First-principles data

When Na6O2BrCl [Fm-3m] is calculated with r²SCAN, the lattice constant a is 8.991 Å.
When V3Al (Pm-3n) is measured, a = 4.83 Å (X-ray powder diffraction). When A15 V3Al is calculated with GGA-PBE, the lattice constant a is 4.808 Å.
We ran r²SCAN on a substitutional indium impurity at the silicon site in beta-Si3N4 [P6_3/m] (site fraction 1/12) and found that its lattice constant a is 7.704 Å, its lattice constant c is 2.954 Å, its mean distance from the doped site to its 4 nearest neighbours is 2.020 Å and its change in volume per atom is 5.000 %.
We ran GGA-PBEsol on PdSeS [P2_12_12_1] and found that its lattice constant a is 5.619 Å, its lattice constant b is 5.718 Å, its lattice constant c is 7.414 Å, its density is 6.063 g/cm³, its mean distance to the nearest neighbour is 2.280 Å and its shortest distance between two atoms is 2.256 Å.
We ran DFT-LDA on wurtzite Si0.5Ge0.5 and found that its lattice constant a is 3.870 Å, its lattice constant c is 6.397 Å, its density is 4.031 g/cm³, its mean distance to the nearest neighbour is 2.375 Å and its mean distance from Ge to its 4 nearest neighbours is 2.380 Å.
When InGaZnO4 [R3m] is calculated with r²SCAN, the lattice constant a is 3.311 Å and the lattice constant c is 25.76 Å.
When O substituting for N (next to 1 In and 5 Sc) in Sc3InN4 [P4/mmm] (1 in 16) is calculated with r²SCAN, the lattice constant a is 3.203 Å, the lattice constant c is 9.118 Å, the mean distance from the doped site to its 6 nearest neighbours is 2.314 Å and the change in volume per atom is -0.193 %.
We ran rVV10 on a substitutional arsenic impurity at the tellurium site (next to 3 W) in ordered W0.5Mo0.5Te2 [P-6m2] (site fraction 1/16) and found that its lattice constant a is 3.595 Å, its lattice constant c is 14.01 Å, its mean distance from the doped site to its 3 nearest neighbours is 2.566 Å and its change in volume per atom is -1.787 %.
When Al substituting for Si in Ti3Co3GeSi2 [P31m] (1 in 6) is calculated with GGA-PBEsol, the lattice constant a is 5.988 Å, the lattice constant c is 3.755 Å, the mean distance from the doped site to its 9 nearest neighbours is 2.540 Å and the change in volume per atom is 0.924 %.
When a substitutional selenium impurity at the boron site in AlB2-type HfB2 [P6/mmm] (site fraction 1/16) is calculated with r²SCAN, the lattice constant a is 3.191 Å, the lattice constant c is 3.528 Å, the mean distance from the doped site to its 3 nearest neighbours is 2.078 Å and the change in volume per atom is 5.180 %.
When Li2PdH2 [Fmmm] is calculated with r²SCAN, the lattice constant a is 4.357 Å, the lattice constant b is 4.362 Å, the lattice constant c is 10.24 Å, the density is 4.174 g/cm³, the mean distance to the nearest neighbour is 1.789 Å and the mean distance from Li to its nearest neighbour is 1.966 Å.
We ran GGA-PBE on a substitutional tantalum impurity at the tungsten site (site 1 of 2) in ordered Sr0.5Ca0.5WO4 [I-4] (site fraction 1/4) and found that its lattice constant a is 5.418 Å, its lattice constant c is 11.78 Å, its mean distance from the doped site to its 4 nearest neighbours is 1.881 Å and its change in volume per atom is -0.172 %.
When a substitutional yttrium impurity at the zirconium site in ZrO2 [Ccce] (doped with 12.5% yttrium and biaxially strained by +1.5% in the (110) plane) is calculated with GGA-PBE, the lattice constant a is 5.125 Å, the lattice constant b is 5.200 Å, the lattice constant c is 5.359 Å, the mean distance from the doped site to its 4 nearest neighbours is 2.270 Å and the change in volume per atom is 1.106 %.
We ran PBE+D3(BJ) on a substitutional antimony impurity at the silicon site in Hg2SiO4 [Fddd] (site fraction 1/4) and found that its lattice constant a is 6.575 Å, its lattice constant b is 10.77 Å, its lattice constant c is 11.72 Å, its mean distance from the doped site to its 4 nearest neighbours is 1.932 Å and its change in volume per atom is 2.864 %.
When Na2GeO3 [Cm] is calculated with GGA-PBEsol, the lattice constant a is 6.254 Å, the lattice constant b is 10.87 Å and the lattice constant c is 4.909 Å.
We ran rVV10 on AlInGa4N6 [Cmm2] (remark: doubtful) and found that its lattice constant a is 3.800 Å, its lattice constant b is 14.02 Å and its mean distance from Al to its 3 nearest neighbours is 1.911 Å.
When a substitutional lead impurity at the aluminum site (site 2 of 2) in ordered Sc0.5Al0.5N [C2/m] (site fraction 1/6) is calculated with GGA-PBE, the lattice constant a is 16.49 Å, the lattice constant b is 3.122 Å, the lattice constant c is 5.415 Å, the mean distance from the doped site to its 6 nearest neighbours is 2.390 Å and the change in volume per atom is 7.850 %.
When a substitutional tin impurity at the gallium site (site 4 of 4) in ordered GaSe0.75S0.25 [P3m1] (site fraction 1/16) is calculated with PBE+D3(BJ), the lattice constant a is 3.767 Å, the lattice constant c is 15.79 Å, the mean distance from the doped site to its 4 nearest neighbours is 2.682 Å and the change in volume per atom is 1.526 %.
We ran GGA-PBEsol on a substitutional phosphorus impurity at the oxygen site (next to 1 Si) in HfSn2SiO8 [Cmmm] (site fraction 1/16) and found that its lattice constant a is 6.696 Å, its lattice constant b is 6.505 Å, its lattice constant c is 6.338 Å, its mean distance from the doped site to its nearest neighbour is 2.263 Å and its change in volume per atom is 3.892 %.
When TaSi3C4 [P3m1] is calculated with GGA-PBE, the lattice constant a is 3.165 Å and the lattice constant c is 10.62 Å.
We ran GGA-PBE on a substitutional gallium impurity at the tin site in PbSnSe2 [R-3m] (site fraction 1/7) and found that its lattice constant a is 4.326 Å, its lattice constant c is 21.26 Å, its mean distance from the doped site to its 6 nearest neighbours is 3.049 Å and its change in volume per atom is -0.633 %.
As measured, GaAs (F-43m) has a = 5.63 Å (zinc blende). We ran GGA-PBEsol on zinc-blende GaAs [F-43m] and found that its lattice constant a is 5.690 Å, its mean distance to the nearest neighbour is 2.464 Å and its mean distance from As to its 4 nearest neighbours is 2.464 Å.
When a substitutional aluminum impurity at the zinc site (site 2 of 2) in MgZn2Se3 [P3m1] (site fraction 1/8) is calculated with r²SCAN, the lattice constant a is 4.114 Å, the lattice constant c is 9.970 Å, the mean distance from the doped site to its 4 nearest neighbours is 2.453 Å and the change in volume per atom is 1.988 %.
When FeNiB2 [Amm2] is calculated with GGA-PBEsol, the lattice constant a is 2.988 Å, the lattice constant b is 2.856 Å, the lattice constant c is 7.266 Å, the density is 7.292 g/cm³, the mean distance to the nearest neighbour is 1.950 Å and the shortest distance between two atoms is 1.821 Å.